Comparing methods with experiment: lattice constant a

CaSi2 (I41/amd): expt.: 4.283 Å (tetragonal) | calculated: r2SCAN 4.262 Å; PBE 4.291 Å; PBEsol 4.223 Å
BaCu2GeSe4 (P3121): expt.: 6.501 Å (single crystal, 296 K, single-crystal X-ray diffraction) | calculated: r2SCAN 6.531 Å
MoPO5 (P4/n): expt.: 6.177 Å; 6.204 Å (tetragonal, single crystal, single-crystal x-ray diffraction) | calculated: PBEsol 6.221 Å; r2SCAN 6.207 Å
ilmenite AgSbO3 (R-3): expt.: 5.323 Å (ilmenite, powder) | calculated: PBE 5.423 Å; PBEsol 5.37 Å; r2SCAN 5.341 Å
Sb10Te3 (R-3m): expt.: 4.289 Å (293 K, diffraction) | calculated: r2SCAN+D3(BJ) 4.316 Å; PBEsol 4.316 Å; PBE+D3(BJ) 4.315 Å
stage-2 lithiated graphite (LiC12): expt.: 4.288 Å; 4.29 Å (in situ neutron powder diffraction) | calculated: rev-vdW-DF2 4.295 Å; r2SCAN+D3(BJ) 4.277 Å; PBE+D3(BJ) 4.289 Å
PrRh2Si2 (I4/mmm): expt.: 4.079 Å (ThCr2Si2-type body-centred tetragonal, single crystal, powder x-ray diffraction) | calculated: PBEsol 4.049 Å
G-phase Zr6Ni16Si7: expt.: 11.423 Å (Mg6Cu16Si7 type); 11.464 Å (Th6Mn23 type (G phase)); 11.47 Å (G phase, Mg6Mn23 type) | calculated: PBE 11.45 Å
NdZnPO (R-3m): expt.: 3.976 Å (trigonal rhombohedral bilayer triangular lattice, hexagonal setting, X-ray diffraction); 3.977 Å (single crystal, single-crystal X-ray diffraction) | calculated: PBEsol 3.909 Å
chalcopyrite AgAlS2 (I-42d): expt.: 5.707 Å (chalcopyrite, 298 K); 5.7 Å (chalcopyrite, 298 K) | calculated: HSE06 5.738 Å; vdW-DF2 5.931 Å; OFR2 5.683 Å; PBEsol 5.627 Å; r2SCAN 5.724 Å; SCAN 5.703 Å; PBE0 5.74 Å; PBE 5.74 Å
cubic GaV4S8: expt.: 9.661 Å (300 K, X-ray powder diffraction); 9.665 Å (295 K, synchrotron powder X-ray diffraction) | calculated: PBE0 9.881 Å; vdW-DF2 10.01 Å; BLYP 9.961 Å; LDA 9.419 Å; PBE 9.728 Å; HSE06 9.848 Å; r2SCAN 9.703 Å; PBEsol 9.512 Å
BaGd2PtO5 (P4/mbm): expt.: 6.633 Å (diffraction) | calculated: PBE+U 6.683 Å
Chevrel-phase YMo6S8: expt.: 9.08 Å (rhombohedral, hexagonal axes) | calculated: r2SCAN 9.141 Å
YFe2B2 (I4/mmm): expt.: 3.546 Å (CeAl2Ga2 type) | calculated: PBE 3.607 Å
SnTiO3 (R-3): expt.: 5.075 Å (powder X-ray diffraction) | calculated: PBE 5.14 Å
Na4SnS4 (P-421c): expt.: 7.842 Å (single crystal, 296 K, single-crystal X-ray diffraction); 7.837 Å (tetragonal, X-ray diffraction) | calculated: PBE 7.94 Å; PBEsol 7.795 Å